{"compound": "orthorhombic AgAlMgS3", "space_group": "C2221, #20", "method": "r²SCAN+rVV10", "volume per atom [A^3/atom]": 21.6}
{"compound": "TaNbSnC", "space_group": "R-3m", "method": "r2SCAN", "volume per atom [A^3/atom]": 16.4}
{"compound": "monoclinic ordered Ba2.5Sr0.5MgSi2O8", "space_group": "C2/m, #12", "method": "r2SCAN", "volume per atom [A^3/atom]": 14.0}
{"compound": "rhombohedral BaHgO2", "space_group": "R-3m, #166", "method": "HSE06", "volume per atom [A^3/atom]": 23.9, "experiment": "BaHgO2 (P6322): volume = 20.59 Å³/atom (diffraction)"}